First-principles data

SnCdO2, isolated sheet / PBE / average nearest-neighbor distance ⟨dNN⟩: 2.232 angstrom / vertical distance between the top and bottom atoms: 1.741 angstrom / cell length a: 4.163 angstrom / mean bond length between the Cd site and its 4 nearest neighbours: 2.204 angstrom
ZnSiSe3 in R3c, in the ZnSiS3 lattice / PBE / elastic stiffness c33: 201.2 GPa / elastic stiffness c44: 33.19 GPa
RbTcO4 in I41/a, under an applied pressure of 3 GPa / r²SCAN / mean atomic volume: 17 A^3/atom [experiment: RbTcO4 (I41/a) at ambient pressure: volume 18.70 Å³/atom (diffraction)]
Ta2Nb2TiN5 in C2/m / SevenNet-l3i5 (machine-learned potential) / lowest optical-branch frequency at the BZ center (negative for an imaginary mode): 59.78 cm^-1
Bi4NO4Cl in C2/m / LDA / hole effective mass (harmonic mean over directions): 0.798 m0
ordered In0.5Ga0.25Al0.25As0.75P0.25 in Cm, +2.4% biaxial strain parallel to (001), zero out-of-plane strain / PET-OMat-S (machine-learned potential) / E(ε) − E(0): 11.96 meV per atom / mean in-plane stress (negative in compression): 2.944 GPa
CaGa2 in P6/mmm / PBEsol / crystal density: 4.633 g cm⁻³ / average nearest-neighbor distance ⟨dNN⟩: 2.726 angstrom / cell length a: 4.318 angstrom / c-axis lattice parameter: 3.985 angstrom / mean bond length between the Ca site and its 12 nearest neighbours: 3.191 angstrom [experiment: a = 4.323, c = 4.323 Å (AlB2 type)]
PtTiN2 in R-3m / PBEsol / mean density of states in a window of roughly ±0.2 eV centred on EF: 0.647 states/eV per atom / avg. Fermi velocity vF: 3.719 10⁵ m/s
CuHg3S4 in Pmm2, -2% biaxial strain parallel to (010) / PBEsol / mean atomic volume: 22 A^3/atom
TaZn2 in Fd-3m / SevenNet-l3i5 (machine-learned potential) / formation energy: -0.1 eV per atom
Al2CS in R3m, uniaxial strain ∥ [11-20]: +2% / PET-OMAD-S (machine-learned potential) / mean atomic volume: 15 A^3/atom
cubic PbHfO3 in Pm-3m / GLLB-SC / calculated smallest valence-to-conduction band gap at the same k-point: 4.685 eV [experiment: PbHfO3 (perovskite, Pbam): band gap 3.4 eV (optical measurement)]
BaSrHfSnO6 in Pmmm, uniaxial strain ∥ [010]: +1.6% / PBE / mean atomic volume: 14 A^3/atom
CaAl2 in Fd-3m, in the CaIr2 lattice / PET-OMat-S (machine-learned potential) / longitudinal wave velocity of the polycrystalline aggregate: 8.130 km s⁻¹ / aggregate shear-wave velocity VS: 4.833 km s⁻¹ / θD from the mean sound velocity: 606.5 K
MgCr2O4 in I41/amd, +3% biaxial strain parallel to (001) / mBJ / hole effective mass (harmonic mean over directions): 2.485 m0 / largest local magnetic moment (spin contribution): 2.740 Bohr magnetons [experiment: unstrained MgCr2O4 (I41/amd): ordered moment 2.08 μB (for Cr, neutron diffraction)]
Ta2PtNiSi4 in Pm / PBEsol / mean atomic volume: 15 A^3/atom